{"formula": "Bi2HgBa2", "sg": "Ibam, #72", "xc": "DFT (PBEsol)", "calculated band gap [eV]": 0.00}
{"formula": "γ-GaSe", "sg": "R3m", "case": "sheet, 4 layers", "xc": "HSE06@PBE", "calculated band gap [eV]": 1.81, "lab value": "GaSe (R3m): band gap 3.5 eV (film, doped, 1 layer, 77 K, Scanning tunnelling spectroscopy)"}
{"formula": "ordered SnS1.5Se0.5", "sg": "C2/m, #12", "case": "2D slab, number of layers: 2", "xc": "HSE06@PBE", "calculated band gap [eV]": 1.87}
{"formula": "Sn3GeS7Se", "sg": "P3m1", "xc": "PBEsol+D3", "calculated band gap [eV]": 0.15}
{"formula": "cadmium(II) oxide", "case": "(110)-oriented film, ~14 Å thick", "xc": "DFT-LDA", "calculated band gap [eV]": 0.28}
{"formula": "potassium aluminum tetrafluoride", "sg": "I-4m2, #119", "case": "(100) surface plane, 18.3 Å thick film", "xc": "HSE06@PBE", "calculated band gap [eV]": 8.28}
{"formula": "Hf3SSe5", "sg": "R3", "case": "sheet, 1 layer", "xc": "HSE06@PBE", "calculated band gap [eV]": 1.53}
{"formula": "Hg2CdSe3", "sg": "P3m1, #156", "case": "(11-20) surface plane, 8.7 Å thick film", "xc": "DFT (PBE)", "calculated band gap [eV]": 0.83}
{"formula": "θ-Ga2Cu", "case": "(001) surface plane, 11.5 Å thick film", "xc": "rSCAN", "calculated band gap [eV]": 0.00}
{"formula": "ordered Zr0.5Ti0.5O2", "sg": "I-4m2, #119", "xc": "r2SCANh", "calculated band gap [eV]": 3.42, "lab value": "Zr0.5Ti0.5O2 (alloy, Pbcn): band gap 3.65 eV (diffuse reflectance at room temperature)"}
{"formula": "ordered Ge0.5Si0.5O2", "sg": "P21/c, #14", "case": "(010) surface plane, 8.7 Å thick film", "xc": "HSE06@PBE", "calculated band gap [eV]": 4.60}
{"formula": "Si3Ge5", "sg": "P-43m", "xc": "GW (G0W0 from PBE)", "calculated band gap [eV]": 0.94}